Within MN12-SX, Mg2SSe in R-3m (-3% biaxial strain in the (0001) plane, other dimensions held) is found to have a theoretical direct gap Eg,dir of 4.282 eV.

Within r²SCAN, LaCuAl3 in I4mm is found to have a ρ of 4.803 g cm⁻³, an average nearest-neighbour interatomic distance of 2.599 Å, an a of 4.291 Å, a cell length c of 10.64 Å and an average Cu-site bond length (5 nearest neighbors) of 2.463 Å.

Within DD-RSH-CAM, CaTlInBr3Cl in Cm is found to have a theoretical band gap of 4.71 eV.

CuGeAsTe in R3m was studied in r²SCAN, where its E_form equals -0.06 eV/atom.

Within GGA-PBEsol, indium monosulfide in Pnnm is found to have a volume of 23.1 A^3/atom. Experiment gives it a volume of 23.29 Å³/atom (diffraction).

SrAg5 in F-43m was studied in PET-OMAD-S (machine-learned potential), where its lowest zone-centre optic mode frequency (negative when imaginary) equals 52.92 cm^-1.

Within optB88-vdW, ordered Sc0.4Ga0.6N in Imm2 is found to have a reciprocal of the direction-averaged inverse hole effective mass of 0.766 m_e.

Sc3Ag2Zn in P4/mmm was studied in GGA-PBEsol, where its E_form equals -0.33 eV/atom.

Within GGA-PBEsol, LuAgO in P4/nmm is found to have an E_form of -2.02 eV/atom.

LiScNiSi in F-43m (biaxially strained by +1.2% in the (001) plane) was studied in Hartree-Fock, where its volume equals 14.4 A^3/atom.

PbSn3Se3S in Amm2 was studied in r²SCAN, where its highest Γ-point phonon frequency of the simulation cell equals 189.2 cm^-1.

AgTeF6 in Fm-3m (biaxially strained by +2.4% in the (111) plane, cell otherwise fixed) was studied in HSE06, where its DOS within ~0.2 eV of EF equals 0.243 states/eV per atom, its ΔE vs. the undeformed cell equals 3.750 meV/atom and its mean in-plane stress σ∥ (positive = tensile) equals 1.063 GPa.